Simulation summary

SnCs2O3 (Cmcm) / vdW-DF-cx / volume: 20.9 Å³ per atom
SnPbF6 (R-3) / r2SCAN+rVV10 / volume: 13.1 Å³ per atom
AlGa2Ru2 (I4/mmm) / r2SCAN meta-GGA / volume: 13.7 Å³ per atom
Lu2Co4B4C2H (Amm2), spin-unpolarized / r2SCAN meta-GGA / volume: 9.6 Å³ per atom
NiZnLa2O6 (R-3) / r2SCAN+U / volume: 11.5 Å³ per atom
ScCu2GeSi (P4/nmm) / r2SCAN meta-GGA / volume: 15.0 Å³ per atom
La2GeI2 (R-3m) / r2SCAN+rVV10 / volume: 37.6 Å³ per atom [experimental value: volume = 37.51 Å³/atom (diffraction)]
NiCu3As2 (P4mm) / r2SCAN meta-GGA / volume: 13.4 Å³ per atom